Co2Si (space group Fm-3m), +1% biaxial strain in the (001) plane by HSE06 => volume per atom 11.9 A^3/atom [lab value: unstrained Co2Si (Pnma): volume 10.89 Å³/atom (diffraction)]
Cd₃Mg₂SeTe₄ (space group I4̄m2), at 4 GPa by HSE06 => calculated smallest direct gap 2.174 eV
KCrO2 (space group Cmcm) by r2SCAN => formation energy per atom -2.15 eV atom⁻¹
Sr₂GaAuN (space group P4/mmm) by LDA => calculated band gap 0.00 eV
ZnCd₂Se₃ (space group P3m1), -3% uniaxial strain along [0001] by PET-OMAD-S (machine-learned potential) (remark: without LO-TO splitting) => highest Γ-point phonon frequency 232 cm⁻¹
HfZrS₂Se₂ (space group Cm), +2% uniaxial strain along [010] by r²SCAN+D3(BJ) => lowest q = 0 optical phonon frequency ν_opt (minus sign if imaginary) 62.51 cm⁻¹
Rb₂Li₂ZnCdSe₄ (space group C222), on the lattice of Rb2Li2MgZnSe4 by r²SCAN+D3(BJ)-ATM => lowest q = 0 optical phonon frequency ν_opt (minus sign if imaginary) 59.97 cm⁻¹, ε_∞ (isotropic average) 4.683, n_avg (long-wavelength limit, mean over directions) 2.164
CsOsF6 (space group R-3) by GAM => highest spin moment of any atom 2.206 μB
ordered ZnSe₀.₅Te₀.₅ (space group P3m1), at 0.5 GPa by HSE06 => volume per atom 25.8 A^3/atom
PdPt3Al8 (space group Pm-3m) by r2SCAN (remark: doubtful) => density of states within about 0.4 eV of the Fermi energy 0.323 states/eV per atom
VMn₂ (space group I4/mmm) by revTPSS => density of states within about 0.2 eV of the Fermi energy 1.118 states/eV per atom, avg. Fermi velocity v_F 3.230 10⁵ m/s
Pt₄NiAu (space group P4/mmm) by PBEsol => formation energy per atom 0.00 eV atom⁻¹
CdZnIn₄O₈ (space group R3m), +0.8% biaxial strain in the (0001) plane by r²SCAN+rVV10 => calculated smallest direct gap 0.928 eV
MgAuZn2Se4 (space group I-42m), +2.4% biaxial strain in the (001) plane by HSE06 => calculated band gap 0.00 eV
InGeAlTe₃ (space group P3m1) by WC => density of states within about 0.2 eV of the Fermi energy 0.237 states/eV per atom
Cu₂CdSnSSe₃ (space group Cm) by r2SCAN => formation energy per atom -0.47 eV atom⁻¹
GaB₃N₃As (space group R3m), on the lattice of AlB3N3As by HSE06 => calculated band gap 0.00 eV
TiSnPtSe₆ (space group P312), at 3 GPa by optB88-vdW => volume per atom 23.0 A^3/atom
SnNb2O6 (space group C2/c), -3.6% uniaxial strain along [100], other dimensions held by PBEsol (remark: without LO-TO splitting) => highest Γ-point phonon frequency 890 cm⁻¹
GeSi₅ (space group I4̄m2), -2.4% uniaxial strain along [001] by PBEsol => strain energy 4.211 meV/atom, σ (uniaxial, tension positive) -2.687 GPa
cubic Laves phase NbCo₂ by HSE12s (remark: without LO-TO splitting) => highest Γ-point phonon frequency 427 cm⁻¹
BaIrBr₆ (space group R3̄m) by PBEsol => volume per atom 28.9 A^3/atom
ScAgSe₂ (space group R3m), +1.5% uniaxial strain along [0001] by PBEsol => strain energy 1.549 meV/atom, σ (uniaxial, tension positive) 1.455 GPa
Li2Ga2Se3S (space group C2) by WC => hole effective mass (harmonic mean over directions) 0.465 m₀, alloy formation enthalpy from the I4̄2d parent compounds LiGaS₂ and LiGaSe₂ 1.948 meV/atom